Computed values

Task: estimate the r²SCAN result for Ba3Sb2O6 (#2).
Answer: formation energy per atom -2.40 eV atom⁻¹

Task: estimate the r²SCAN result for SrBi6V4O20 (#2).
Answer: formation energy per atom -2.11 eV atom⁻¹

Q: What does r²SCAN give for MnAlCr4S8 (#216)?
A: The formation energy per atom is -1.09 eV atom⁻¹.

Task: estimate the r²SCAN result for Ba2CuO4 (#139).
Answer: formation energy per atom -1.93 eV atom⁻¹

In experiments on GaPO4 (trigonal, P3121), the formation enthalpy is -1413 kJ/mol.
Q: What does r²SCAN give for GaPO4 (#20)?
A: The formation energy per atom is -2.31 eV atom⁻¹.

Task: estimate the r²SCAN result for Cu2UO2(PO4)2 (#12).
Answer: formation energy per atom -2.23 eV atom⁻¹

Task: estimate the r2SCAN+rVV10 result for Cu2CdSiTe2Se2 (#42).
Answer: formation energy per atom -0.31 eV atom⁻¹

Q: What does r2SCAN+rVV10 give for Sr4BiPO (#107)?
A: The formation energy per atom is -1.77 eV atom⁻¹.

Q: What does r2SCAN+U give for Co2P2O7 (P21/c)?
A: The formation energy per atom is -2.13 eV atom⁻¹.

Task: estimate the r²SCAN result for HfBe13 (#226).
Answer: formation energy per atom -0.19 eV atom⁻¹

Q: What does r2SCAN+rVV10 give for Sr5Se4S (#139)?
A: The formation energy per atom is -2.40 eV atom⁻¹.

Q: What does r2SCAN+U give for Mn3TeO6 (#148)?
A: The formation energy per atom is -1.80 eV atom⁻¹.

In experiments on PbTe (Fm-3m), the formation enthalpy is -73.2 kJ/mol (B1, 298 K).
Task: estimate the r2SCAN+rVV10 result for altaite (PbTe).
Answer: formation energy per atom -0.49 eV atom⁻¹

Q: What does r2SCAN+rVV10 give for Bi2Ge3Se6 (R3m)?
A: The formation energy per atom is -0.25 eV atom⁻¹.

Task: estimate the r²SCAN result for AgScS2 (#164).
Answer: formation energy per atom -1.42 eV atom⁻¹

In experiments on Fe3Se4 (C2/m), the formation enthalpy is -235 kJ/mol, or -0.348 eV per atom (give or take 0.044, at 298 K).
Task: estimate the r2SCAN+rVV10 result for monoclinic Fe3Se4 (C2/m).
Answer: formation energy per atom -0.33 eV atom⁻¹

Task: estimate the r²SCAN result for Ca2La3Sb3O14 (#166).
Answer: formation energy per atom -2.78 eV atom⁻¹

Q: What does r²SCAN give for CaSc2O4 (#227)?
A: The formation energy per atom is -3.67 eV atom⁻¹.

Task: estimate the r²SCAN result for RbFe2S3 (#63).
Answer: formation energy per atom -0.93 eV atom⁻¹

Q: What does r2SCAN+U give for AgNi(SO4)2 (#12)?
A: The formation energy per atom is -1.31 eV atom⁻¹.

Q: What does r2SCAN+rVV10 give for CsGdTe4 (#125)?
A: The formation energy per atom is -1.13 eV atom⁻¹.

Task: estimate the r²SCAN result for CsTa(PO4)2 (#12).
Answer: formation energy per atom -2.69 eV atom⁻¹

Task: estimate the r²SCAN result for U2O2Te (#139).
Answer: formation energy per atom -2.69 eV atom⁻¹

Task: estimate the r²SCAN result for LiO3 (Imm2).
Answer: formation energy per atom -0.66 eV atom⁻¹

Q: What does r2SCAN+rVV10 give for Ge2(BF4)F3 (#62)?
A: The formation energy per atom is -2.57 eV atom⁻¹.

Task: estimate the r2SCAN+U result for MgV5O12 (#1).
Answer: formation energy per atom -2.46 eV atom⁻¹

Q: What does r²SCAN give for SrLuCuS3 (Cmcm)?
A: The formation energy per atom is -1.92 eV atom⁻¹.

Q: What does r²SCAN give for BaMnN3 (#63)?
A: The formation energy per atom is -0.65 eV atom⁻¹.

Task: estimate the r²SCAN result for NiAuF (#31).
Answer: formation energy per atom -0.86 eV atom⁻¹

Task: estimate the r2SCAN+rVV10 result for Ba3AgUS6 (#167).
Answer: formation energy per atom -1.95 eV atom⁻¹

Measurements on CaBr2 (Pnnm) find a formation enthalpy of -682.8 kJ/mol.
Q: What does r2SCAN+rVV10 give for CaCl2-type CaBr2 (Pnnm)?
A: The formation energy per atom is -2.29 eV atom⁻¹.

Task: estimate the r2SCAN+rVV10 result for La2Te5 (#63).
Answer: formation energy per atom -1.42 eV atom⁻¹